Simulation summary

## OSn (No. 31), 2D sheet, 1L
HSE06@PBE results
electron affinity: 2.69 eV
experimental value: OSn (P4/nmm): electron affinity 3.8 eV (printed film about 4 nm thick, UPS)

## GeSe, 2D sheet
vdW-DF-cx results
electron affinity: 3.52 eV

## GaAlAsSb (R3m), (11-20) surface, 6.3 Å film
rSCAN results
electron affinity: 4.94 eV

## CaCl2 (No. 225), (110) slab, 7.0 Å thick film
GGA-PBE results
electron affinity: 1.69 eV

## WZ InP, (10-10) slab, 7.1 Å thick film
GGA-PBE results
electron affinity: 3.67 eV
experimental value: InP (F-43m): electron affinity 4.48 eV

## ordered Cd0.5Hg0.5Te (No. 160), (11-20) slab, 4.7 Å thick film
GGA-PBEsol results
electron affinity: 3.61 eV

## rhombohedral In2O3, (0001) slab, 12.3 Å thick film
rev-vdW-DF2 results
electron affinity: 5.35 eV
experimental value: In2O3 (Ia-3): electron affinity 4.5 eV

## ordered Sb2Se1.5Te1.5 (No. 6), 2D sheet, 2 monolayers
PBE+D3 results
remark: doubtful
electron affinity: 4.81 eV

## diamond-cubic Ge (No. 227), (111) slab, 13.1 Å thick hydrogen-passivated film
LDA results
electron affinity: 3.41 eV

## MgO2Pb (No. 99), 2D sheet, 2 monolayers
r²SCAN results
remark: doubtful
electron affinity: 2.29 eV

## zinc-blende GaN (F-43m), (110) surface, 4.8 Å film
LDA results
electron affinity: 4.60 eV
experimental value: GaN (P63mc): electron affinity 4.11 eV (n-type)

## GaAlO3 (R-3), (10-11) surface, 16.3 Å film
GGA-PBE results
electron affinity: 4.52 eV

## GaIn3SSe3 (No. 6), 2D sheet, 1L
r²SCAN results
remark: doubtful
electron affinity: 4.08 eV

## HfS2, sheet
GGA-PBE results
electron affinity: 5.23 eV

## GaInN4Sc2 (No. 11), (010) slab, 7.9 Å thick film
GGA-PBEsol results
electron affinity: 3.35 eV

## ClKO3 phase II, (11-20) slab, 14.3 Å thick film
HSE06@PBE results
electron affinity: 0.76 eV

## Al4N5Y (No. 12), (100) slab, 13.0 Å thick film
HSE06 results
electron affinity: 4.75 eV

## bridgmanite (MgO3Si), (001) slab, 4.8 Å thick film
HSE06@PBE results
electron affinity: 2.19 eV

## YAlO3 (R-3c), (11-20) surface, 10.6 Å film
GGA-PBEsol results
electron affinity: 2.64 eV

## stishovite (O2Si), (001) slab, 6.7 Å thick film
revPBE results
electron affinity: 4.25 eV
experimental value: O2Si (amorphous): electron affinity 0.9 eV (298 K)

## ZrSn2Se5S, sheet
WC results
electron affinity: 5.64 eV

## AsGa3Sb2 (No. 156), (11-20) slab, 8.6 Å thick film
GGA-PBEsol results
electron affinity: 3.87 eV

## thortveitite (O7Sc2Si2) (No. 12), (110) slab, 15.2 Å thick film
WC results
electron affinity: 3.07 eV

## 2H-AlP, (10-10) slab, 6.7 Å thick film
MS2 results
electron affinity: 3.84 eV

## ordered Si0.5Ge0.25Sn0.25 (No. 156), (11-20) slab, 8.2 Å thick hydrogen-passivated film
HSEsol results
electron affinity: 3.13 eV

## gamma-InSe (R3m), sheet, 3 layers
LDA results
electron affinity: 4.80 eV
experimental value: InSe (layered, R3m): electron affinity 4.45 eV (few layers)

## F4Sn (No. 139), 2D sheet, 3 monolayers
r2SCAN+rVV10 results
electron affinity: 6.91 eV

## ScAlO3 (R3c), (11-20) surface, 10.1 Å film
vdW-DF-C09 results
electron affinity: 2.84 eV

## Ga5P2As3 (Imm2), (100) surface, 7.9 Å film
r²SCAN results
remark: doubtful: the k-points may have missed a band edge, or a crossing of bands
electron affinity: 3.95 eV

## ILi, (110) surface slab, around 10 angstroms thick, outermost lithium swapped out for silver
HSE03 results
electron affinity: 3.74 eV

## altaite (PbTe), (001) slab, 12.9 Å thick film
GGA-PBEsol results
electron affinity: 3.60 eV
experimental value: PbTe (Fm-3m): electron affinity 4.6 eV

## cubic CdS (No. 216), (110) slab, 8.2 Å thick film
GGA-PBEsol results
electron affinity: 4.34 eV
experimental value: CdS (P63mc): electron affinity 4.8 eV (single crystal, photoemission)